Sc2CI2 (P-3m1) / rev-vdW-DF2 / bulk modulus K 42 GPa
Pt4Cu3Al (I4/mmm), biaxial ε∥ = +2%, (001) plane / DFT-PBEsol / cell volume per atom 13.5 Å³ per atom
Hf6PtSn (P3) / MS2 (remark: doubtful: it includes the strain energy of another functional's geometry) / relative energy vs. P-3 ordering -0.280 meV per atom
Eu2CuAu3Sn4 (C222), using the Eu2CuAu3Ge4 cell parameters / DFT-PBEsol / average nearest-neighbor distance 2.637 Å / ⟨dNN⟩ (Sn site, 5-fold coordination) 2.535 Å
Zr3Pd2Cu (Cmmm), on the lattice of Zr3Co2Cu / DFT (LDA) / computed E_gap 0.00 eV
C4Cl4S3 (P-1) / DFT (LDA) / cell volume per atom 18.5 Å³ per atom [experiment: volume 21.18 Å³/atom (180 K, diffraction)]
Cd3MgS4 (R-3m) / DFT-HSE06 / computed minimum direct band gap 1.814 eV
Rb2PdS2 (Cmc21) / PET-OMat-S (machine-learned potential) / cell volume per atom 28.0 Å³ per atom
PbCd3Se2S2 (P1), ordering with P1 symmetry, 68% of pairs unlike / DFT-r2SCAN (remark: doubtful: it includes the strain energy of another functional's geometry) / E_f -0.67 eV atom⁻¹
NbVRu3Si2 (R3m) / DFT-r2SCAN / E_f -0.63 eV atom⁻¹
M'-type LuTaO4, biaxial ε∥ = +1.5%, (010) plane / SCAN / CBM effective mass 2.01 m_e
Al2InAs3 (Cmc21), -1.5% [001] uniaxial strain / DFT-PBEsol / cell volume per atom 24.3 Å³ per atom
Hf3Si (Pmmn), on the lattice of Ti3Si / vdW-DF2 / N(E) within ~0.2 eV of EF 0.557 states/eV per atom
HgMgSeTe (P3m1) / SevenNet-0 (machine-learned potential) / cell volume per atom 32.3 Å³ per atom
MgPbSn2Se4 (P2/m) / DFT-r2SCAN / shortest Mg–X distance (X in the first shell) 2.844 Å / longest Mg–neighbour distance in the first coordination sphere 2.868 Å
Ti8FeCo3In4 (P1), at 8 GPa / DFT-r2SCAN / unit-cell parameter a 6.056 Å / b-axis lattice constant 6.276 Å / unit cell dimension c 7.474 Å / crystallographic density Dx 7.120 g/cc / average nearest-neighbor distance 2.417 Å / shortest In–X distance (X in the first shell) 2.643 Å